First-principles data

| Crystal | Space group | Case | measured | Theory | Volume [Å³ per atom] |
|---|---|---|---|---|---|
| Sr4GeS5 | I4 | at 2 GPa | - | DFT (LDA) | 24 |
| KHg2-type Al2Sr | - | - | - | hybrid DFT (HSE06) | 25 |
| Si | Ia-3 | -2.4% equibiaxial strain in (001) | unstrained Si (Ia-3): volume 18.26 Å³/atom (diffraction) | DFT (r2SCAN) | 18 |
| WAlN3 | P2_1/m | - | - | PET-MAD-S 1.6 (machine-learned potential) | 13 |
| In2Al3P4Sb | R3m | - | - | GFN1-xTB (tight binding) | 24 |
| β-MnNi | - | +1.5% strain applied along the [111] axis | unstrained MnNi (Pm-3m): volume 13.23 Å³/atom (diffraction) | r2SCAN+rVV10 | 12 |
| Al2In2Sr2Te5Se3 | P1 | - | - | DFT (r2SCAN) | 33 |
| zinc-blende AlP | - | -1% strain applied along the [110] axis | - | DFT (r2SCAN) | 20 |
| Zr2P2O | C2/m | - | - | PET-MAD-S 1.6 (machine-learned potential) | 19 |
| Cu2SiO4 | I-42d | +1.6% equibiaxial strain in (001) | - | hybrid DFT (HSE06) | 11 |
| FeTa5 | Cmmm | - | - | DFT-PBEsol | 16 |
| WMo2 | Cmcm | - | - | DFT (r2SCAN) | 16 |
| SnTiO4 | I4_1md | - | - | DFT (r2SCAN) | 11 |
| MgGeAs2 | I-42d | - | - | DFT (LDA) | 24 |
| Cd5SeTe4 | R3m | - | - | Stillinger-Weber (force field) | 33 |
| AlIn3P2As2 | Amm2 | +1.5% strain applied along the [001] axis | - | optPBE-vdW | 27 |